| Crystal | Space group | Case | Functional | Remark | Result | experiment |
|---|---|---|---|---|---|---|
| AlMnO2Cl2 | Pmm2 | - | rVV10 | - | unit-cell parameter a 3.271 Å; unit-cell parameter b 3.707 Å; length of lattice vector c 7.800 Å; crystal density 3.244 g/cc; avg. NN distance rNN 2.060 Å; average distance from Mn to its 4 nearest neighbors 2.017 Å | - |
| TiSiC2 | P63mc | - | GGA-PBEsol | - | unit-cell parameter a 3.221 Å; length of lattice vector c 10.29 Å; crystal density 3.591 g/cc; avg. NN distance rNN 1.914 Å; closest atom–atom distance 1.877 Å | - |
| ordered Mg0.5Zn0.5O | Pmc2_1 | substitutional Cu impurity at the Zn site, 1 in 8 | GGA-PBEsol | - | unit-cell parameter a 3.273 Å; unit-cell parameter b 5.630 Å; length of lattice vector c 5.129 Å; average bond length at the dopant site (4 nearest neighbors) 1.980 Å; change in average atomic volume -0.121 % | - |
| GeBiSb3Te7 | P3m1 | substitutional Br impurity at the Te site (site 5 of 7), 14.3% Br | rev-vdW-DF2 | - | unit-cell parameter a 4.385 Å; length of lattice vector c 23.33 Å; average bond length at the dopant site (6 nearest neighbors) 3.172 Å; change in average atomic volume 0.947 % | - |
| ordered Ga0.2Al0.8N | R3m | substitutional Sn impurity at the Ga site, 1 in 4 | GGA-PBEsol | - | unit-cell parameter a 3.130 Å; length of lattice vector c 38.44 Å; average bond length at the dopant site (4 nearest neighbors) 2.068 Å; change in average atomic volume 1.995 % | - |
| bridgmanite (magnesium metasilicate) | - | - | GGA-PBEsol | - | unit-cell parameter a 4.944 Å; unit-cell parameter b 6.917 Å; length of lattice vector c 4.789 Å | a = 4.929, b = 6.9, c = 4.779 Å (diffraction, on the paper's own axes) |
| ZnSiN2 | P3m1 | In substituting for Si, under -0.75% of biaxial strain in the (0001) plane (on the ordered crystal's own axes), 25% In | GGA-PBEsol | - | unit-cell parameter a 3.021 Å; length of lattice vector c 5.371 Å; average bond length at the dopant site (4 nearest neighbors) 2.094 Å; change in average atomic volume 2.724 % | - |
| ordered Hf0.8Zr0.2C | R-3m | substitutional B impurity at the C site (site 1 of 3), 6.67% B | GGA-PBE | - | unit-cell parameter a 3.301 Å; length of lattice vector c 40.48 Å; average bond length at the dopant site (6 nearest neighbors) 2.384 Å; change in average atomic volume 0.656 % | - |
| Zn4CdMgO5Cl | P1 | far pair | GGA-PBEsol | - | unit-cell parameter a 6.543 Å; unit-cell parameter b 6.525 Å; length of lattice vector c 8.973 Å; shortest Cl–Cl distance 4.669 Å | - |
| GaScAlN3 | I4mm | - | GGA-PBEsol | - | unit-cell parameter a 3.046 Å; length of lattice vector c 12.61 Å; crystal density 5.215 g/cc; avg. NN distance rNN 2.031 Å; closest atom–atom distance 1.983 Å | - |
| AlNiZr | P-62m | - | GGA-PBEsol | - | unit-cell parameter a 6.814 Å; length of lattice vector c 3.487 Å; crystal density 6.285 g/cc; avg. NN distance rNN 2.560 Å; closest atom–atom distance 2.431 Å | a = 6.915 Å (X-ray diffraction) |
| Hf2S | P63/mmc | P substituting for S, 1 in 8 | GGA-PBE | - | unit-cell parameter a 3.392 Å; length of lattice vector c 11.78 Å; average bond length at the dopant site (6 nearest neighbors) 2.623 Å; change in average atomic volume 0.494 % | - |
| ZrHfS2Te2 | - | two-dimensional (2D) nanosheet | GGA-PBEsol | - | unit-cell parameter a 3.680 Å; unit-cell parameter b 6.498 Å; avg. NN distance rNN 2.639 Å; out-of-plane distance between the outermost atoms 3.825 Å; average distance from S to its 3 nearest neighbors 2.540 Å | - |
| ordered Si0.5Ge0.5 | Cm | - | GGA-PBE | - | unit-cell parameter a 13.15 Å; unit-cell parameter b 3.971 Å; length of lattice vector c 5.607 Å | - |
| iron(III) oxide (Fe2O3) | R-3c | substitutional Ni impurity at the Fe site, 12.5% Ni | DFT-LDA | doubtful | unit-cell parameter a 4.691 Å; length of lattice vector c 13.04 Å; average bond length at the dopant site (6 nearest neighbors) 1.935 Å; change in average atomic volume 0.450 % | - |
| Na3AlP2 | C2/c | - | GGA-PBEsol | - | unit-cell parameter a 9.026 Å; unit-cell parameter b 13.20 Å; length of lattice vector c 6.008 Å | - |
| ordered Cd0.25Zn0.75O | Pm | - | GGA-PBEsol | - | unit-cell parameter a 5.370 Å; unit-cell parameter b 3.300 Å; length of lattice vector c 5.803 Å; crystal density 6.017 g/cc; avg. NN distance rNN 1.991 Å; lattice angle β of the conventional cell 90.47 ° | - |
| NbTaN | P4/nmm | - | GGA-PBEsol | - | unit-cell parameter a 3.120 Å; length of lattice vector c 7.924 Å | - |
| NiRh | P-6m2 | - | GGA-PBEsol | - | unit-cell parameter a 2.619 Å; length of lattice vector c 4.131 Å; crystal density 10.93 g/cc; avg. NN distance rNN 2.560 Å; average distance from Ni to its 12 nearest neighbors 2.590 Å | - |
| Mo2Nb2TiN5 | P3m1 | - | GGA-PBE | - | unit-cell parameter a 2.914 Å; length of lattice vector c 14.13 Å | - |
| ordered ZnS0.5Te0.5 | R3m | - | GGA-PBEsol | - | unit-cell parameter a 4.040 Å; length of lattice vector c 19.82 Å; crystal density 5.164 g/cc; avg. NN distance rNN 2.397 Å; closest atom–atom distance 2.308 Å | - |
| Sn2CuAg5 | Pmm2 | - | GGA-PBEsol | - | unit-cell parameter a 4.712 Å; unit-cell parameter b 5.822 Å; length of lattice vector c 5.099 Å | - |
| Ta2Zr3C5 | R-3m | - | GGA-PBE | - | unit-cell parameter a 3.254 Å; length of lattice vector c 40.01 Å; crystal density 9.446 g/cc; avg. NN distance rNN 2.284 Å; closest atom–atom distance 2.256 Å | - |
| Hg4CdSe4Te | Imm2 | substitutional Tl impurity at the Hg site (site 4 of 4), 1 in 12 | GGA-PBE | - | unit-cell parameter a 4.503 Å; unit-cell parameter b 4.503 Å; length of lattice vector c 31.71 Å; average bond length at the dopant site (4 nearest neighbors) 2.883 Å; change in average atomic volume 1.440 % | - |
| GaAg3 | Pm-3m | substitutional Al impurity at the Ga site, 1 in 8 | r²SCAN | - | unit-cell parameter a 4.075 Å; average bond length at the dopant site (12 nearest neighbors) 2.868 Å; change in average atomic volume -0.288 % | - |
| TaZrC2 | P4/mmm | - | GGA-PBE | - | unit-cell parameter a 3.242 Å; length of lattice vector c 4.579 Å | - |
| ordered Cd0.8Hg0.2S | R3m | - | r²SCAN | - | unit-cell parameter a 4.169 Å; length of lattice vector c 51.00 Å; crystal density 5.259 g/cc; avg. NN distance rNN 2.550 Å; closest atom–atom distance 2.547 Å | Cd0.8Hg0.2S (phase not stated): density = 5.492 g/cm³ (orthorhombic, calculated from X-ray cell) |
| ZrHfGe2O8 | I-4 | - | GGA-PBE | - | unit-cell parameter a 4.900 Å; length of lattice vector c 10.64 Å; crystal density 7.054 g/cc; avg. NN distance rNN 1.853 Å; average distance from Ge to its 4 nearest neighbors 1.795 Å | - |
| ordered AlP0.5As0.5 | R3m | substitutional Ge impurity at the P site (site 1 of 2), 1 in 8 | GGA-PBEsol | - | unit-cell parameter a 3.947 Å; length of lattice vector c 38.94 Å; average bond length at the dopant site (4 nearest neighbors) 2.457 Å; change in average atomic volume 1.006 % | - |
| TiAlAs | Fdd2 | under +2.4% of biaxial strain in the (001) plane (on the ordered crystal's own axes) | GGA-PBE | - | unit-cell parameter a 5.174 Å; unit-cell parameter b 9.105 Å; length of lattice vector c 8.489 Å | - |
| tetragonal STO | I4/mcm | - | GGA-PBE | - | unit-cell parameter a 5.555 Å; length of lattice vector c 7.893 Å; crystal density 5.003 g/cc; avg. NN distance rNN 2.111 Å; average distance from Sr to its 12 nearest neighbors 2.784 Å | a = 5.511, c = 7.796 Å (diffraction); SrTiO3 (Pm-3m): density = 5.123 g/cm³ (298 K) |
| aluminum arsenide (AlAs) | Cmc2_1 | substitutional Sn impurity at the Al site, under -1% of biaxial strain in the (10-10) plane, 1 in 16 | GGA-PBEsol | - | unit-cell parameter a 3.971 Å; unit-cell parameter b 7.080 Å; length of lattice vector c 6.527 Å; average bond length at the dopant site (4 nearest neighbors) 2.658 Å; change in average atomic volume 1.321 % | - |